We ran DFT (PBEsol) on CaTiAu2Ge (space group I-4m2) and found that its ρλ figure of merit for basal-plane transport is 21.66 10⁻¹⁶ Ω m², its ρλ product along [001] is 28.05 10⁻¹⁶ Ω m², its Poisson's ratio (Voigt–Reuss–Hill average) is 0.374, its longitudinal wave velocity of the polycrystalline aggregate is 3.760 km s⁻¹, its polycrystalline shear wave velocity is 1.687 km s⁻¹ and its Debye temperature from elastic constants is 209.8 K.
When GaAl2N3 (space group I4/mmm) (-2.4% biaxial strain in the (001) plane, other dimensions held) is calculated with DFT (r2SCAN), the avg. NN distance r_NN is 2.002 angstrom, the shortest center-to-vertex distance in the Al coordination polyhedron is 2.002 angstrom and the longest Al bond length in the first coordination shell is 2.069 angstrom.
When Ta4CoSi (space group I422) is calculated with DFT (r2SCAN), the average volume per atom is 15.7 Å^3/atom.
When Sr4Zn (space group I4/mmm) is calculated with DFT (PBEsol), the density of electronic states g(E) within roughly 0.2 eV on either side of the Fermi level is 0.954 states/eV per atom, the polycrystalline shear modulus in the Voigt-Reuss-Hill approximation is 11.29 GPa, the Young's modulus (Voigt–Reuss–Hill average) is 27.64 GPa, the elastic constant C11 is 38.32 GPa, the elastic constant C12 is 1.53 GPa and the elastic constant C13 is 10.71 GPa.
When ordered InP0.4As0.6 (space group C2) is calculated with SOGGA, the E_form is -0.15 eV atom⁻¹.
When Sc6CoPtCu4 (space group C2/m) is calculated with DFT-LDA (remark: doubtful: it includes the strain energy of another functional's geometry), the ΔE_mix vs. Cmmm Sc3CoCu2 and Cmmm Sc3PtCu2 is 5.117 meV atom⁻¹.
When Ta6O (space group C2/m) (at 10 GPa) is calculated with MACE-MPA-0 (machine-learned potential) (remark: without LO-TO splitting), the highest phonon wavenumber at q = 0 (without LO–TO splitting) is 565 cm⁻¹.
When MgZn2O3 (space group Imm2) is calculated with DFT (r2SCAN), the a is 3.234 angstrom, the lattice parameter b is 9.673 angstrom, the lattice parameter c is 4.540 angstrom, the calculated density is 4.750 g/cc, the avg. NN distance r_NN is 1.966 angstrom and the shortest interatomic distance involving Zn is 1.977 angstrom.
We ran DFT (r2SCAN) on K3VO8 (space group I-42m) and found that its low-frequency dielectric constant is 9.4.
We ran CHGNet 0.3.0+D3(BJ) (machine-learned potential) on Na2AuCoO4 (space group Cm) (under biaxial strain of +0.75% in the (100) plane) (remark: doubtful: it relaxed to a cell whose proportions differ from the given one's by over 8%) and found that its maximum zone-centre phonon frequency ω_max of the modelled cell is 541.8 cm⁻¹, its strain-induced change in total energy is 0.381 meV atom⁻¹ and its avg. in-plane stress (+ = tension) is 0.584 GPa.
We ran WC on Mn2FeAl (space group P4/mmm) (at the lattice parameters of Mn2FeGa) and found that its magnetic moment per atom is 1.40 μB/atom.
We ran DFT (r2SCAN) on InGaAl2O6 (space group R-3) (uniaxial [0001] strain of -0.5%) and found that its a is 5.085 angstrom, its lattice parameter c is 14.02 angstrom, its calculated density is 5.309 g/cc, its avg. NN distance r_NN is 1.898 angstrom, its shortest center-to-vertex distance in the Al coordination polyhedron is 1.855 angstrom and its longest Al bond length in the first coordination shell is 2.039 angstrom.
When Cu3Sc3SiSe8 (space group P-4) is calculated with r²SCAN+SOC, the average volume per atom is 24.6 Å^3/atom.
When Hf3TiRh4As4 (space group P-43m) is calculated with SOGGA11, the computed band gap E_g is 0.67 eV.
We ran DFT (r2SCAN) on PdIn (space group Pm-3m) (-2% biaxial strain in the (111) plane) and found that its density of electronic states g(E) within roughly 0.2 eV on either side of the Fermi level is 0.303 states/eV per atom, its average electron speed at the Fermi level is 11.42 10⁵ m/s, its strain-induced change in total energy is 9.524 meV atom⁻¹ and its avg. in-plane stress (+ = tension) is -4.689 GPa.
When Be2ZnSe3 (space group Cc) is calculated with hybrid DFT (HSE06), the computed band gap E_g is 3.56 eV.
We ran hybrid DFT (HSE06) on K2NiF4-type cesium tetrachlorocadmate and found that its computed band gap E_g is 4.54 eV. In the lab, Cs2CdCl4 (Ruddlesden-Popper n=1, I4/mmm) shows an optical gap of 4.91 eV (nanostructure, 11 nm, diffuse reflectance UV-vis).
We ran hybrid DFT (HSE06) on Hf2NbIrO8 (space group Cmm2) and found that its computed band gap E_g is 1.90 eV.
We ran DFT (PBEsol) on Sb3AlNAs3 (space group Cm) ((001) biaxial strain, ε_∥ = +3%, ε_⊥ = 0) and found that its avg. NN distance r_NN is 2.371 angstrom, its shortest center-to-vertex distance in the Al coordination polyhedron is 1.858 angstrom and its longest Al bond length in the first coordination shell is 1.858 angstrom.
When GePTe3 (space group R-3) (under biaxial strain of +3% in the (0001) plane) is calculated with PET-OMAD-S+D3(BJ) (machine-learned potential), the strain-induced change in total energy is 9.910 meV atom⁻¹ and the avg. in-plane stress (+ = tension) is 2.264 GPa.
We ran TASK on Sb2S2Se (space group R-3m) (remark: doubtful) and found that its hole effective mass (harmonic mean over directions) is 1.810 m_e.
When MgAg2SnSe4 (space group I-42m) (under biaxial strain of +1% in the (100) plane) is calculated with HSEsol (remark: without LO-TO splitting), the highest phonon wavenumber at q = 0 (without LO–TO splitting) is 284 cm⁻¹.
When β-Ga2O3 (space group C2/m) (-4.5% biaxial strain in the (001) plane) is calculated with hybrid DFT (HSE06), the computed band gap E_g is 4.41 eV. In experiments on unstrained Ga2O3 (C2/m), the band gap is 4.9 eV (bulk).
When K2YBiSe4 (space group P2/m) is calculated with hybrid DFT (HSE06), the electron effective mass is 0.33 m_e.